orthorhombic B4P3Sb [Amm2] by PBE0 -> calculated energy gap 1.8 eV
HSF [P212121] by HSE06+D3 -> density 2.147 g/cm^3, ⟨d_NN⟩ 1.453 Å, cell length a 3.645 Å, unit-cell parameter c 7.246 Å, average distance from the S site to its first coordination shell 1.338 Å
monoclinic Hf4AsPTe4 [C2/m] by r²SCAN+D3(BJ) -> mean bond length at the P site for 6-fold coordination 2.619 Å, mean bond length at the As site for 6-fold coordination 2.684 Å
monoclinic ZnIn2Te2Se2 [C2] by HSE06 -> calculated energy gap 1.5 eV
trigonal LaIrCoO6 [P312] by r²SCAN (remark: without LO-TO splitting) -> highest phonon wavenumber at q = 0 (without LO–TO splitting) 724 1/cm
In4Se2S [R-3m], at 1.5 GPa by LDA -> calculated energy gap 0.0 eV
cubic Tl2SiCl6 [Fm-3m] by PET-OMat-S (machine-learned potential) (remark: without LO-TO splitting) -> highest phonon wavenumber at q = 0 (without LO–TO splitting) 387 1/cm
Al3B2P5 [Imm2] by HISS -> calculated energy gap 1.6 eV
IrPt2Zn [P4/mmm] by PET-MAD-S 1.6 (machine-learned potential) -> lowest zone-center optical phonon frequency (negative if imaginary) 89.85 1/cm
orthorhombic P2Te5 [Fdd2] by optPBE-vdW (remark: doubtful: it relaxed to a cell whose proportions differ from the given one's by over 8%) -> electron band mass 0.41 m0
Cs2LiScCl6 [Fm-3m], at 1 GPa by WC -> calculated E_g^dir 3.761 eV
orthorhombic Sr2NiO3 [Immm] by r²SCAN -> density 5.543 g/cm^3, ⟨d_NN⟩ 2.104 Å, cell length a 3.579 Å, b-axis length 3.783 Å, unit-cell parameter c 12.47 Å, mean distance between the nickel site and the 4 closest atoms 1.898 Å
open-framework Si (Si24) [Cmcm], +1.6% uniaxial strain along [010], other dimensions held by HSE06 -> calculated E_g^dir 1.166 eV, strain energy 3.551 meV atom⁻¹, stress along the uniaxial loading direction (positive for tension) 3.246 GPa [measured: unstrained Si (Cmcm): smallest direct gap = 1.51 eV (single crystal, optical absorption)]
Ba2MgF6 [I4/mmm], +1.5% biaxial strain in the (001) plane by r²SCAN -> lowest zone-center optical phonon frequency (negative if imaginary) 78.64 1/cm, average high-frequency dielectric constant 2.389, mean long-wavelength refractive index 1.546, optical birefringence (extraordinary minus ordinary) -0.014
HfZrZnIn [I4/mmm] by r²SCAN -> mean atomic volume 20 Å³/atom
monoclinic AgCuGa2Te3S [Cm], +3% equibiaxial strain in (001), other strain components zero by HISS -> calculated energy gap 0.8 eV
orthorhombic ordered BaSe0.25Te0.75 [Pmmm] by r²SCAN0+SOC -> calculated energy gap 3.0 eV
trigonal VWP2 [P-3m1] by PBEsol -> calculated energy gap 0.0 eV
monoclinic ordered PbSe0.75Te0.25 [C2/m] by LDA (remark: doubtful: it includes the strain energy of another functional's geometry) -> heat of formation -0.5 eV per atom
tetragonal MoCo [P4/mmm] by LDA -> mean atomic volume 12 Å³/atom
CrB-type VB [Cmcm], -1.2% biaxial strain in the (100) plane by HSE06 -> mean atomic volume 9 Å³/atom [measured: unstrained VB (Cmcm): volume = 9.43 Å³/atom (diffraction)]
rhombohedral HfNb2Si2C5 [R3m] by r²SCAN+SOC -> DOS within ~0.2 eV of E_F 0.345 states/eV per atom
orthorhombic AlGaSbBi [I2_12_12_1] by MACE-MPA-0 (machine-learned potential) -> mean atomic volume 31 Å³/atom
tetragonal K2Mg2SbP [P4mm], SL with (m, n) = (1, 1) by r²SCAN+rVV10 -> heat of formation -0.7 eV per atom
tetragonal FrSr2F5 [I4/mmm] by PET-MAD-S 1.6 (machine-learned potential) -> heat of formation -3.7 eV per atom
rhombohedral Te2As2S [R-3m], at p = 2 GPa by evGW0@r²SCAN -> calculated energy gap 0.7 eV
LaCoSi2 [Cmcm] by MS1 -> total magnetic moment per atom 0.1 Bohr magnetons per atom
orthorhombic CuAg [Pmmn], keeping the AuAg lattice by PBEsol -> DOS within ~0.2 eV of E_F 0.302 states/eV per atom, average electron speed at the Fermi level 10.17 10⁵ m/s, Drude plasma energy ħω_p averaged over directions 8.256 eV, orientationally averaged ρλ figure of merit 8.415 10⁻¹⁶ Ω m²
hexagonal Pt5Sn [P-62m] by HSEsol -> lowest zone-center optical phonon frequency (negative if imaginary) 39.45 1/cm
InAlPAs [Pmm2], -0.75% uniaxial strain along [001] by HSE06 -> lowest zone-center optical phonon frequency (negative if imaginary) 51.84 1/cm
monoclinic BiO2 [C2/c] by PBEsol -> average high-frequency dielectric constant 7.426, mean long-wavelength refractive index 2.725
monoclinic PbSiGe2 [C2/m] by optPBE-vdW -> DOS within ~0.2 eV of E_F 0.082 states/eV per atom